Calculated properties

EAM (force field) predicts that PbMg (Pmma, no. 51) (biaxially strained by +3% in the (001) plane) (remark: doubtful: it relaxed to a cell whose proportions differ from the given one's by over 8%) has a cell volume per atom of 26.4 Å3/atom.

DFT (PBE) gives Cd2EuAs2 (P-3m1, no. 164) a cell volume per atom of 25.5 Å3/atom.

SevenNet-l3i5 (machine-learned potential) predicts that tantalum diantimonide (TaSb2) (C2/m, no. 12) has a cell volume per atom of 23.1 Å3/atom.

DFT (PBE) predicts that Hf2CaBaO6 (Pmm2, no. 25) (external pressure of 4 GPa) has a cell volume per atom of 13.9 Å3/atom.

DFT (LDA) gives SnZn2GeO6 (R3, no. 146) (biaxially strained by +2.4% in the (0001) plane) a cell volume per atom of 10.5 Å3/atom.

DFT (PBEsol) gives CuNiSe2 (P3m1) a cell volume per atom of 19.3 Å3/atom.

DFT (PBEsol) predicts that NbP (I41md) (at 7.5 GPa) has a cell volume per atom of 15.0 Å3/atom.

MACE-MPA-0 (machine-learned potential) gives double perovskite RuLuBa2O6 (remark: not the ground state) a cell volume per atom of 14.6 Å3/atom. Measurements on RuLuBa2O6 (Fm-3m) find a volume of 14.15 Å³/atom (diffraction).

MACE-MPA-0 (machine-learned potential) gives PbSrSn2O6 (P4/mmm) a cell volume per atom of 13.9 Å3/atom.

DFT (PBEsol) predicts that ZnBeSeTe (P3m1, no. 156) (biaxially strained by -1.5% in the (0001) plane) has a cell volume per atom of 21.8 Å3/atom.

DFT (PBEsol) gives Al3PAs2 (P3m1, no. 156) a cell volume per atom of 22.1 Å3/atom.

SevenNet-0 (machine-learned potential) gives VNiGe2Si2 (F222) a cell volume per atom of 13.7 Å3/atom.

PET-OMAD-S (machine-learned potential) predicts that orthorhombic tridymite (silicon(IV) oxide) (C222_1, no. 20) has a cell volume per atom of 15.3 Å3/atom. Experiment gives it a volume of 15.08 Å³/atom (diffraction).

DFT (PBEsol) predicts that B2CS (R3m, no. 160) (biaxially strained by +2.4% in the (11-20) plane) has a cell volume per atom of 9.3 Å3/atom.

DFT (PBEsol) gives NiLiP2O7 (C2, no. 5) (biaxially strained by +1.6% in the (100) plane) a cell volume per atom of 10.1 Å3/atom.

DFT (PBEsol) predicts that VTi7 (P-6m2, no. 187) (biaxially strained by +1% in the (0001) plane) has a cell volume per atom of 16.4 Å3/atom.